Calculated properties

GdB9 (gadolinium boride) (Pm-3m, No. 221) was studied in r2SCAN, where its maximum local magnetic moment equals 6.71 Bohr magnetons, its saturation magnetization equals 0.00 T, its modulus of the electron spin polarization P(EF) equals 0.0 % and its FM stabilisation energy against the most favourable competing order equals -56 meV per magnetic atom.

Within r2SCAN, NiCoF6 (nickel cobalt fluoride) (R-3, No. 148) is found to have a maximum local magnetic moment of 1.70 Bohr magnetons, a saturation magnetization of 0.40 T and a FM stabilisation energy against the most favourable competing order of 33 meV per magnetic atom.

9R-barium manganite was studied in r2SCAN+rVV10, where its maximum local magnetic moment equals 2.41 Bohr magnetons, its saturation magnetization equals 0.00 T and its FM stabilisation energy against the most favourable competing order equals -104 meV per magnetic atom. In the lab, BaMnO3 (P63/mmc) shows an ordered moment of 1.31 μB (for Mn, 1.7 K, neutron powder diffraction).

Within r2SCAN, Zn2MnCr3O8 (zinc manganese chromium oxide) (C2, No. 5) is found to have a maximum local magnetic moment of 3.26 Bohr magnetons, a saturation magnetization of 0.00 T and a FM stabilisation energy against the most favourable competing order of -38.4 meV per magnetic atom.

the Mn-Pd compound MnPd2 (Pnma, No. 62) was studied in r2SCAN, where its maximum local magnetic moment equals 4.15 Bohr magnetons, its saturation magnetization equals 0.00 T, its modulus of the electron spin polarization P(EF) equals 0.0 % and its FM stabilisation energy against the most favourable competing order equals -102 meV per magnetic atom. When MnPd2 (Pnma) is measured, the ordered moment is 4 μB (orthorhombic, powder, for Mn, sample with 32 at% Mn, neutron diffraction).

Ca2CoO4 (Cmce) was studied in r2SCAN+U (remark: the magnetic order is undecided), where its maximum local magnetic moment equals 0.99 Bohr magnetons, its saturation magnetization equals 0.15 T and its FM stabilisation energy against the most favourable competing order equals 0.0 meV per magnetic atom.

Ba2EuMoO6 (Fm-3m) was studied in r2SCAN, where its maximum local magnetic moment equals 6.27 Bohr magnetons, its saturation magnetization equals 0.53 T, its modulus of the electron spin polarization P(EF) equals 100 % and its FM stabilisation energy against the most favourable competing order equals 30 meV per magnetic atom.

Within vdW-DF-cx, LaBr (P-3m1) (remark: the magnetic order is undecided) is found to have a maximum local magnetic moment of 0.28 Bohr magnetons, a saturation magnetization of 0.14 T, a modulus of the electron spin polarization P(EF) of 44 % and a FM stabilisation energy against the most favourable competing order of 0.0 meV per magnetic atom.

Within r2SCAN+U+rVV10, LiMnI3 (lithium manganese iodide) (R3c, No. 161) is found to have a maximum local magnetic moment of 4.61 Bohr magnetons, a saturation magnetization of 0.00 T and a FM stabilisation energy against the most favourable competing order of -20 meV per magnetic atom.

Within r2SCAN, Ti4Co5Si4 (titanium cobalt silicide) (P-43m, No. 215) is found to have a maximum local magnetic moment of 1.19 Bohr magnetons, a saturation magnetization of 0.17 T, a modulus of the electron spin polarization P(EF) of 24 % and a FM stabilisation energy against the most favourable competing order of 97 meV per magnetic atom.

Within r2SCAN, Mn2FeCo3Si3 (manganese iron cobalt silicide) (Amm2, No. 38) is found to have a maximum local magnetic moment of 3.29 Bohr magnetons, a saturation magnetization of 1.24 T, a modulus of the electron spin polarization P(EF) of 58 % and a FM stabilisation energy against the most favourable competing order of 55 meV per magnetic atom.

Fe4O5 (iron oxide) (Cmcm, No. 63) was studied in r2SCAN, where its maximum local magnetic moment equals 3.61 Bohr magnetons, its saturation magnetization equals 0.00 T and its FM stabilisation energy against the most favourable competing order equals -93 meV per magnetic atom.